First-principles data

With r2SCANh, we obtain for a neutral O vacancy (next to 3 In and 1 Zn) in MgZnIn4O8 (R3m) (28-atom cell) a theoretical maximum gap around the Fermi energy of 1.019 eV and a theoretical occupied-unoccupied gap of 1.019 eV.
Calculations on zirconium at the nickel position in O1-NiO₂ (#164) (on 1 of 9 sublattice sites) with HSEsol yield a theoretical maximum gap around the Fermi energy of 2.312 eV and a theoretical occupied-unoccupied gap of 2.312 eV.
With HISS, we obtain for Ruddlesden-Popper TiSr₂O₄ a theoretical maximum gap around the Fermi energy of 4.274 eV and a theoretical occupied-unoccupied gap of 4.274 eV. Experiment gives it a band gap of 3.52 eV (powder, 295 K, diffuse reflectance).
Calculations on ZnN₆ (#5) with r2SCAN+D3(BJ)-ATM yield a theoretical maximum gap around the Fermi energy of 3.904 eV and a theoretical occupied-unoccupied gap of 3.904 eV.
Calculations on lithium at the germanium position (site 2 of 2) in Ge₂ZrTiO₆ (#160) (on 1 of 6 sublattice sites) with DD-RSH-CAM yield a theoretical maximum gap around the Fermi energy of 1.809 eV, a theoretical occupied-unoccupied gap of 1.639 eV, a total magnetic moment per cell of 1 Bohr magnetons and a largest atomic spin magnetic moment of 0.390 Bohr magnetons.
With HSE06, we obtain for a neutral vacancy on the selenium sublattice in Cd₂GeSe₄ (#121) (35-atom supercell) a theoretical maximum gap around the Fermi energy of 2.203 eV and a theoretical occupied-unoccupied gap of 2.203 eV.
Calculations on ordered InSe₀.₇₅S₀.₂₅ (#25) with LDA yield a theoretical maximum gap around the Fermi energy of 0.257 eV and a theoretical occupied-unoccupied gap of 0.257 eV.
Calculations on Ge substituting for P (site 2 of 2) in CsSiP2O7F (P21) (1 in 8) with HSE06 yield a theoretical maximum gap around the Fermi energy of 4.820 eV, a theoretical occupied-unoccupied gap of 1.905 eV, a total magnetic moment per cell of 1 Bohr magnetons and a largest atomic spin magnetic moment of 0.780 Bohr magnetons.
Calculations on phosphorus at the oxygen position (next to 4 Gd) in pyrochlore Ti₂Gd₂O₇ (on 1 of 28 sublattice sites) with HSE06 (remark: doubtful) yield a theoretical maximum gap around the Fermi energy of 1.571 eV. Experiment gives undoped Ti2Gd2O7 (cubic pyrochlore, Fd-3m) a band gap of 3.5 eV.
With DD-r2SCANH, we obtain for manganese at the mercury position in cinnabar-type HgO (on 1 of 12 sublattice sites) a theoretical maximum gap around the Fermi energy of 0.921 eV, a theoretical occupied-unoccupied gap of 0.539 eV, a total magnetic moment per cell of 5 Bohr magnetons and a largest atomic spin magnetic moment of 4.093 Bohr magnetons. Measurements on undoped HgO (Pnma) find a band gap of 2.19 eV (powder, photoconductivity).
With PBEsol+D3, we obtain for iodine at the tellurium position (site 3 of 4) in Ga₅InTe₄S₂ (#8) (with 12.5% iodine) a theoretical maximum gap around the Fermi energy of 0.753 eV and a theoretical occupied-unoccupied gap of 0.000 eV.
Calculations on aluminum at the cadmium position in ZnCdMg₂Se₄ (#156) (on 1 of 4 sublattice sites) with TASK yield a theoretical maximum gap around the Fermi energy of 3.026 eV and a theoretical occupied-unoccupied gap of 0.000 eV.
With HSE06, we obtain for a neutral vacancy on the indium sublattice (site 3 of 4) in Al₃GaIn₄Sb₈ (#1) (32-atom supercell) a theoretical maximum gap around the Fermi energy of 0.648 eV and a theoretical occupied-unoccupied gap of 0.000 eV.
With B3PW91, we obtain for Zn₄P₆N₁₂Se (#217) a theoretical maximum gap around the Fermi energy of 6.109 eV and a theoretical occupied-unoccupied gap of 6.109 eV.
Calculations on Br substituting for O (site 4 of 4) in SrGa4O7 (C2/c) (1 in 14) with HSE06 yield a theoretical maximum gap around the Fermi energy of 3.650 eV and a theoretical occupied-unoccupied gap of 0.000 eV.
Calculations on Pb substituting for In (site 2 of 2) in In2GaP3 (P21) (1 in 8) with mBEEF yield a theoretical maximum gap around the Fermi energy of 0.504 eV and a theoretical occupied-unoccupied gap of 0.000 eV.